Computed values

K2LiScBr6 (I4/m); HSE06; theoretical direct band gap: 4.575 eV
rhombohedral Cd2Zn3Ga3 (R32); PBEsol; mean atomic volume: 17.6 Å³ per atom
CoNi2Li (P4/mmm); PBEsol; elastic constant C12: 19.11 GPa; elastic constant C13: 78.08 GPa; elastic constant C33: 138.4 GPa; elastic constant C44: 74.42 GPa; largest atomic spin magnetic moment: 1.581 μ_B; magneto-crystalline anisotropy energy per atom (positive values indicate an easy axis): -0.019 meV/atom
trigonal Hg2MgSSe2 (P-3m1), on the lattice of Cd2MgSSe2; r2SCAN; average DOS within approximately ±0.2 eV of the Fermi level: 0.339 states/eV per atom
cubic LiYRhSb (F-43m); r2SCAN; elastic constant C44: 65.25 GPa; Poisson's ratio (Voigt–Reuss–Hill average): 0.279; longitudinal wave speed cL in a polycrystal: 4.887 km s⁻¹; transverse sound velocity vt of the polycrystalline aggregate: 2.707 km s⁻¹; ΘD (elastic): 341.7 K
tetragonal FeCoNi2 (I4/mmm), -2.4% biaxial strain in the (001) plane; PET-OMat-S (machine-learned potential); mean atomic volume: 10.7 Å³ per atom
tetragonal Ca2Ni4AgSb3 (P-4m2), on the lattice of Ca2Pd4AgSb3; HSE06; theoretical energy gap: 0.00 eV
tetragonal Ca4SnTe5 (I4/mmm), at 3 GPa; TASK; theoretical direct band gap: 1.081 eV
hexagonal BaAgBi (P63/mmc), +3% biaxial strain in the (11-20) plane; PBEsol; mean atomic volume: 33.2 Å³ per atom; vs expt.: unstrained BaAgBi (P63/mmc): volume = 32.17 Å³/atom (293 K, diffraction)
B19 TiPt, -1% biaxial strain in the (100) plane; OFR2; average DOS within approximately ±0.2 eV of the Fermi level: 0.908 states/eV per atom; mean carrier speed at the Fermi energy: 3.609 10⁵ m/s
36H-silicon carbide, +4.5% uniaxial strain along [0001]; r2SCAN+D4; mean atomic volume: 10.7 Å³ per atom; vs expt.: unstrained SiC (P3m1): volume = 10.33 Å³/atom (diffraction)
LaLuRu2O6 (R3); PBEsol; average DOS within approximately ±0.2 eV of the Fermi level: 0.562 states/eV per atom; spin polarisation of the electronic states near the Fermi level: -70.48 %; largest atomic spin magnetic moment: 0.819 μ_B
trigonal InGaP2 (P3m1), +0.75% biaxial strain in the (0001) plane; r2SCAN; lattice parameter a: 4.031 Å; c-axis length: 6.600 Å; mass density: 4.408 g cm⁻³; average distance from each atom to its closest neighbor: 2.420 Å; shortest center-to-vertex distance in the In coordination polyhedron: 2.510 Å; d_max from In to its first coordination shell: 2.559 Å
PdRu5Ge3 (Amm2), on the lattice of PdPt5Ge3; PBEsol+DMFT; theoretical energy gap: 0.00 eV
monoclinic W3CrO12 (Cm), +1% biaxial strain in the (001) plane; r2SCAN; mean atomic volume: 13.8 Å³ per atom
trigonal BaSrCo4O8 (P-3), -3% uniaxial strain along [0001]; PBEsol; mean atomic volume: 13.7 Å³ per atom
triclinic C7H7N5O2S (P-1), at 1.5 GPa; r2SCAN+D3(BJ); d_max from H to its first coordination shell: 1.082 Å; (V − V0)/V0: -8.339 %
trigonal Ga2AlNAs2 (P3m1); r2SCAN; lattice parameter a: 3.752 Å; c-axis length: 18.49 Å; mass density: 4.867 g cm⁻³; average distance from each atom to its closest neighbor: 2.193 Å
cubic Na3P (sodium phosphide) (Pm-3m); HISS; theoretical energy gap: 1.08 eV
BaCa2Zn2CdSn (R3m); HSE06; minimum optical phonon frequency ω_min at the Γ point (imaginary modes negative): 29.89 cm-1
TaNbW6 (Cmmm); r2SCAN; mean atomic volume: 16.3 Å³ per atom
triclinic C8H8OSe2 (P-1); r2SCAN+D3(BJ); ΔHf: -0.12 eV atom⁻¹
orthorhombic ScCN2F (Cmcm); SevenNet-0 (machine-learned potential); minimum optical phonon frequency ω_min at the Γ point (imaginary modes negative): 70.14 cm-1
rhombohedral CrNbO3 (R-3); PBEsol; average DOS within approximately ±0.2 eV of the Fermi level: 0.445 states/eV per atom; spin polarisation of the electronic states near the Fermi level: 13.96 %; largest atomic spin magnetic moment: 2.475 μ_B